First-principles data

| Compound | Space group | Case | Theory | Remark | Result | experiment |
|---|---|---|---|---|---|---|
| V2Pb | I4/mmm | - | rSCAN | - | density of states within about 0.2 eV of the Fermi level 0.633 states/eV per atom; mean Fermi velocity 3.084 10⁵ m/s | - |
| WCo2Al | Fm-3m, cubic | - | SevenNet-l3i5 (machine-learned potential) | - | formation energy -0.28 eV/atom | - |
| UNi5 | F-43m, cubic | biaxially strained by +1% in the (001) plane | B3LYP+SOC | - | energy relative to the unstrained cell 1.725 meV/atom; mean in-plane stress, positive in tension 2.131 GPa | - |
| NbCo4Pt | F-43m | +3% biaxial strain in the (001) plane | PBEsol+DMFT | - | largest lasting moment of a d shell in the paramagnet 0.637 μB; largest instantaneous moment of a d shell 1.744 μB; mass enhancement of the quasiparticles 1.888 | - |
| Al6As3Sb2Bi | C2/m | - | SevenNet-0 (machine-learned potential) | - | bulk modulus 62 GPa | - |
| Na2MgGeS4 | I-42m, tetragonal | - | DFT (LDA) | - | hole mass (harmonic mean over directions) 0.916 m_e | - |
| Ta5Sb | P-62m | - | DFT (r2SCAN) | - | density of states within about 0.2 eV of the Fermi level 0.919 states/eV per atom; energy relative to the P2/m structure 248.3 meV/atom | - |
| Ca3CoO | Pm-3m, cubic | 120° spin spiral | DFT (PBEsol) | - | largest spin moment on one atom 1.270 μB; energy relative to the parallel start 41.94 meV per Co atom; density of states within about 0.4 eV of the Fermi level 1.111 states/eV per atom | - |
| TiBi2ScO6 | R3 | on the lattice of TiBi2FeO6 | DFT (r2SCAN) | - | shear modulus (Hill average) 19.98 GPa; Young's modulus (Hill average) 56.99 GPa; elastic constant C11 201.3 GPa; elastic constant C12 184.6 GPa; elastic constant C13 90.66 GPa; elastic constant C33 125.4 GPa | - |
| Sc3Ni2Cd | P4/mmm, tetragonal | - | MS1 | - | density of states within about 0.2 eV of the Fermi level 0.712 states/eV per atom | - |
| C9H9NO2 | P-1 | - | r2SCAN+D3(BJ)-ATM | doubtful | mean electron effective mass 1.51 m_e | - |
| PbCdSn4Te6 | P2/m, monoclinic | under 6 GPa pressure | DFT (PBEsol) | - | volume 27.8 Å³/atom | - |
| ZnSb2O6 | C2/m | - | DFT (r2SCAN) | - | volume 12.2 Å³/atom | ZnSb2O6 (P42/mnm): volume 11.19 Å³/atom (diffraction) |
| Lu2SiSe | R-3m, rhombohedral | - | PET-OMat-S (machine-learned potential) | - | formation energy -1.22 eV/atom | - |
| TiCu2Ga | Fm-3m | - | PBEsol+DMFT | - | largest lasting moment of a d shell in the paramagnet 0.149 μB; largest instantaneous moment of a d shell 1.659 μB; mass enhancement of the quasiparticles 1.163 | - |
| V2GaO6 | C2/m, monoclinic | - | DFT (r2SCAN) | - | theoretical band gap 0.00 eV | - |
| CO2 | Pnma, orthorhombic | starting from the orthorhombic Pnma phase | DFT (LDA) | - | theoretical band gap 6.36 eV | - |
| SnHg5S3Te3 | Cm, monoclinic | - | DFT (PBEsol) | - | mean distance from the Hg site to its first shell of neighbours 2.890 Å | - |
| In3HfRh8 | P3m1, trigonal | - | PET-MAD-S 1.6 (machine-learned potential) | - | volume 16.2 Å³/atom | - |
| YMnCuAs2 | I-4m2 | on the lattice of YMnCuP2 | DFT (PBEsol) | - | density of states within about 0.2 eV of the Fermi level 0.562 states/eV per atom; spin polarisation near the Fermi level -38.29 %; largest spin moment on one atom 1.534 μB; magnetocrystalline anisotropy (positive for an easy axis) -0.011 meV/atom; magnetocrystalline anisotropy per volume (positive for an easy axis) -0.126 MJ/m³; orbital moment of the most magnetic element 0.046 μB | - |
| V2AlC MAX phase | P6_3/mmc, hexagonal | biaxially strained by +0.75% in the (10-10) plane | DFT (r2SCAN) | - | theoretical band gap 0.00 eV | unstrained V2AlC (MAX phase, P63/mmc): band gap 0 eV (a metal, no gap) |
| Ta5Ag3 | C2/m, monoclinic | in the Mo5Ag3 lattice | DFT (LDA) | - | theoretical band gap 0.00 eV | - |
| Be6CdHgTe8 | F-43m, cubic | - | MACE-MPA-0 (machine-learned potential) | - | longitudinal speed of sound in a polycrystal 4.292 km/s; transverse speed of sound in a polycrystal 2.353 km/s; elastic Debye temperature 263.6 K | - |
| FeN | I4/mmm, tetragonal | - | DFT (PBEsol) | - | density of states within about 0.4 eV of the Fermi level 1.148 states/eV per atom; largest spin moment on one atom 2.047 μB | - |
| Cd5SSeTe3 | R3m, rhombohedral | R3m-type order, 7% pairs of dissimilar atoms | hybrid DFT (HSE06) | - | theoretical band gap 0.96 eV | - |
| KAgO2 | Cmcm, orthorhombic | - | vdW-DF2 | doubtful: it relaxed to a cell whose proportions differ from the given one's by over 8% | volume 20.0 Å³/atom | - |
| NbMo8 | I4/mmm | - | MACE-MPA-0 (machine-learned potential) | - | bulk modulus 304 GPa | - |
| PdAu3In6 | P3m1, trigonal | - | DFT (r2SCAN) | - | formation energy -0.34 eV/atom | - |
| TaNbSi2P2 | Pm | - | DFT (LDA) | - | density of states within about 0.4 eV of the Fermi level 0.442 states/eV per atom | - |
| Ni4Ga3Ge | R3, rhombohedral | - | optPBE-vdW | doubtful: it includes the strain energy of another functional's geometry | formation energy -0.32 eV/atom | - |
| Ni5PbGe | P4/mmm | - | DFT (LDA) | - | formation energy -0.06 eV/atom | - |
| C2H6O6 | P21/c | - | vdW-DF-cx | doubtful: it relaxed to a cell whose proportions differ from the given one's by over 8% | mean electron effective mass 3.99 m_e | - |